{"compound": "Ta2Ag", "space_group": "P-3m1", "method": "DFT-PBE", "heat of formation [eV/atom]": 0.4}
{"compound": "SnGeSeTe", "system": "nanosheet", "method": "PET-OMat-S (machine-learned potential)", "remark": "doubtful: it includes the strain energy of another functional's geometry", "heat of formation [eV/atom]": -0.2}
{"compound": "LaMnAsBi", "space_group": "I4/mmm", "method": "DFT-PBE", "heat of formation [eV/atom]": -0.6}
{"compound": "Sn₄Pd₃Au", "space_group": "No. 12", "method": "DFT-PBE", "heat of formation [eV/atom]": -0.4}
{"compound": "PTaF₈", "space_group": "No. 65", "method": "PET-MAD-S 1.6+D3(BJ) (machine-learned potential)", "heat of formation [eV/atom]": -2.7}
{"compound": "rock-salt NbN", "method": "DFT (LDA)", "heat of formation [eV/atom]": -1.4, "observed": "NbN (phase not stated): formation enthalpy -59 kcal/mol, or -1.28 eV/atom (298 K)"}
{"compound": "W3HfSe6Te2", "space_group": "P-6m2", "method": "MACE-MPA-0 (machine-learned potential)", "remark": "doubtful: it includes the strain energy of another functional's geometry", "heat of formation [eV/atom]": -0.6}
{"compound": "MoW₂O₉", "space_group": "No. 123", "method": "WC", "remark": "doubtful: it includes the strain energy of another functional's geometry", "heat of formation [eV/atom]": -2.1}
{"compound": "TiHfO₄", "space_group": "No. 166", "method": "SevenNet-l3i5 (machine-learned potential)", "heat of formation [eV/atom]": -3.1, "observed": "TiHfO4 (orthorhombic alpha-PbO2 type, disordered, Pbcn): formation enthalpy -2034 kJ/mol (powder, 298 K, oxide-melt solution calorimetry with tabulated oxide enthalpies)"}
{"compound": "BiSbS₃", "space_group": "No. 160", "method": "PBE+D3(BJ)", "heat of formation [eV/atom]": -0.4}
{"compound": "TaCu", "space_group": "P4/nmm", "method": "DFT-PBE", "heat of formation [eV/atom]": 0.1}
{"compound": "Li₃NaH₄", "space_group": "No. 47", "method": "DFT-PBE", "heat of formation [eV/atom]": -0.3}